Calculated properties

At the G0W0 with spin-orbit coupling level, Zn2TeS in Cm shows a calculated band gap of 2.29 eV. In experiments on ZnS0.5Te0.5 (alloy), the band gap is 2.36 eV.
According to QSGW, MgCd2Se3 in Imm2 has a calculated band gap of 3.13 eV.
At the r²SCAN+rVV10 level, rhombohedral InGeSe$_{3}$ in R$\bar{3}$ shows a calculated band gap of 1.04 eV.
According to HSE06, monoclinic Na$_{5}$InS$_{4}$ in P2$_{1}$/m has a calculated band gap of 3.07 eV.
According to r²SCAN+rVV10, cubic Rb$_{2}$Sn$_{2}$S$_{3}$ in I2$_{1}$3 has a calculated band gap of 1.25 eV.
At the r²SCAN+rVV10 level, beta-Ge$_{3}$N$_{4}$ in P6$_{3}$/m shows a calculated band gap of 2.69 eV.
According to HSE06, triclinic Ag$_{2}$HgSnTeSe$_{3}$ in P1 has a calculated band gap of 0.52 eV.
According to DD-r²SCANH with spin-orbit coupling, cubic ordered Cd$_{0.25}$Zn$_{0.75}$S in P$\bar{4}$3m has a calculated band gap of 3.51 eV. Experiment gives Cd0.25Zn0.75S (alloy, P63mc) a band gap of 3.2 eV (film, optical absorption).
At the DD-r²SCANH with spin-orbit coupling level, tetragonal YTaO$_{4}$ in I4$_{1}$/amd shows a calculated band gap of 7.29 eV. As measured, YTaO4 (phase not stated) has an optical gap of 5.1 eV (undoped, absorption and luminescence spectra).
At the HSE06 level, AgCu2SbTe4 in I-4 shows a calculated band gap of 0.00 eV.
At the HSE06 level, Ba(BF4)F in P21/m shows a calculated band gap of 9.97 eV.
According to r²SCAN, monoclinic TiV$_{2}$O$_{4}$ in C2/m has a calculated band gap of 0.54 eV.
According to HSE06, monoclinic BaP$_{3}$ in C2/m has a calculated band gap of 0.49 eV.
At the DD-r²SCANH with spin-orbit coupling level, orthorhombic ordered In$_{0.5}$Al$_{0.5}$N in Pna2$_{1}$ shows a calculated band gap of 3.30 eV. As measured, In0.5Al0.5N (alloy, wurtzite, P63mc) has an optical gap of 2.56 eV (film, sputtered on sapphire, degenerate n-type 10^20-10^21 cm-3, Burstein-Moss shifted).
According to HSE06, monoclinic BeSiAsP in Cc has a calculated band gap of 1.71 eV.
According to r²SCAN+rVV10, monoclinic Sc$_{3}$In$_{2}$Te$_{6}$ in C2/m has a calculated band gap of 0.00 eV.